Y2Sc3In2N7 (Imm2) | PET-MAD-S 1.6+D3(BJ) (machine-learned potential) (remark: without LO-TO splitting) | highest optical phonon frequency at Γ 647 1/cm
tetragonal Ir2GeSi (P4/mmm) | PBEsol (remark: without LO-TO splitting) | highest optical phonon frequency at Γ 397 1/cm
orthorhombic Ba2ScTaO6 (Pmm2) | MACE-MPA-0 (machine-learned potential) (remark: without LO-TO splitting) | highest optical phonon frequency at Γ 734 1/cm
monoclinic CdBe3F8 (C2/m) | PBEsol (remark: without LO-TO splitting) | highest optical phonon frequency at Γ 739 1/cm
beta-lithium aluminide (Fd-3m), biaxial ε∥ = +2%, (111) plane | PBE (remark: without LO-TO splitting) | highest optical phonon frequency at Γ 385 1/cm
monoclinic InGaAl2Sb4 (Pm) | MACE-MPA-0 (machine-learned potential) (remark: without LO-TO splitting) | highest optical phonon frequency at Γ 288 1/cm
tetragonal PTO (P4mm), biaxial ε∥ = +0.8%, (001) plane | PBEsol (remark: without LO-TO splitting) | highest optical phonon frequency at Γ 630 1/cm [measured: unstrained PbTiO3 (tetragonal perovskite, P4mm): highest zone-centre phonon 626.8 cm⁻¹ (ceramic, 300 K, unpolarised Raman)]
ScAuSTe (Pmm2) | PBEsol (remark: without LO-TO splitting) | highest optical phonon frequency at Γ 349 1/cm
rock-salt vanadium carbide (Fm-3m) | rev-vdW-DF2 (remark: without LO-TO splitting) | highest optical phonon frequency at Γ 547 1/cm
orthorhombic IrCu3 (Pmm2) | PBEsol (remark: without LO-TO splitting) | highest optical phonon frequency at Γ 260 1/cm
monoclinic InGa3Sb3As (Cm) | LDA (remark: without LO-TO splitting) | highest optical phonon frequency at Γ 248 1/cm
hexagonal yttrium oxysulphide (P-3m1) | PBEsol (remark: without LO-TO splitting) | highest optical phonon frequency at Γ 461 1/cm
orthorhombic calcium chloride (Pnnm), biaxial ε∥ = -2%, (100) plane | PBEsol (remark: without LO-TO splitting) | highest optical phonon frequency at Γ 251 1/cm
platinum diselenide, two-dimensional structure, uniaxial strain εyy = +0.5%, y in-plane and ⊥ shortest lattice vector | r2SCAN (remark: without LO-TO splitting) | highest optical phonon frequency at Γ 232 1/cm
cesium hexaiodostannate double perovskite | r2SCAN (remark: without LO-TO splitting) | highest optical phonon frequency at Γ 158 1/cm
Cs2HF (R-3m), +2.4% uniaxial strain along [0001], other dimensions held | PBE (remark: without LO-TO splitting) | highest optical phonon frequency at Γ 576 1/cm
PdPtZn2 (P4/mmm) | PBE (remark: without LO-TO splitting) | highest optical phonon frequency at Γ 189 1/cm
cubic ytterbium telluride (Fm-3m) | PBEsol (remark: without LO-TO splitting) | highest optical phonon frequency at Γ 112 1/cm [measured: zone-centre TO phonon 98 cm⁻¹ (IR)]
K2PdCl4 (P4/mmm), +0.75% biaxial strain in the (001) plane | rev-vdW-DF2 (remark: without LO-TO splitting) | highest optical phonon frequency at Γ 319 1/cm [measured: unstrained K2PdCl4 (P4/mmm): highest zone-centre phonon 332 cm⁻¹ (powder, far-infrared spectrum)]
TaNbC2 (P-6m2), -2.4% biaxial strain in the (0001) plane, other dimensions held | LDA (remark: without LO-TO splitting) | highest optical phonon frequency at Γ 748 1/cm
LaNi4Au (P-6m2) | MACE-MPA-0 (machine-learned potential) (remark: without LO-TO splitting) | highest optical phonon frequency at Γ 238 1/cm
tetragonal ThSbSe (P4/nmm) | r2SCAN (remark: without LO-TO splitting) | highest optical phonon frequency at Γ 169 1/cm
trigonal InGa3Se4 (P3m1) | PBE+D3(BJ) (remark: without LO-TO splitting) | highest optical phonon frequency at Γ 303 1/cm
cubic potassium cadmium fluoride | BLYP (remark: without LO-TO splitting) | highest optical phonon frequency at Γ 410 1/cm
trigonal Ge5Si (P-3m1) | r2SCAN (remark: without LO-TO splitting) | highest optical phonon frequency at Γ 399 1/cm
monoclinic TaMoGe2Si2 (Cm) | PET-OMAD-S (machine-learned potential) (remark: without LO-TO splitting) | highest optical phonon frequency at Γ 351 1/cm
monoclinic Ag3PbP7 (P21/m) | PET-OMat-S (machine-learned potential) (remark: without LO-TO splitting) | highest optical phonon frequency at Γ 447 1/cm
wurtzite cadmium sulphide (P63mc), +4.5% shear, axes [11-20] and [0001] | PBE (remark: without LO-TO splitting) | highest optical phonon frequency at Γ 281 1/cm [measured: CdS (F-43m): highest zone-centre phonon 246 cm⁻¹ (film, 4.1 nm, 100 K, in situ resonant Raman)]
marcasite-type nickel diantimonide, biaxial ε∥ = +1.6%, (010) plane | PET-MAD-S 1.6 (machine-learned potential) (remark: without LO-TO splitting) | highest optical phonon frequency at Γ 234 1/cm
cubic IrSi2 (Fm-3m), +2.4% uniaxial strain parallel to [001] | PET-OMAD-S (machine-learned potential) (remark: without LO-TO splitting) | highest optical phonon frequency at Γ 310 1/cm
orthorhombic La2Sc2InGa2N7 (Imm2) | PET-OMAD-S (machine-learned potential) (remark: without LO-TO splitting) | highest optical phonon frequency at Γ 615 1/cm
cubic HgSb3 (Pm-3m), lattice parameters set to HgBi3 values | MACE-MPA-0 (machine-learned potential) (remark: without LO-TO splitting) | highest optical phonon frequency at Γ 42 1/cm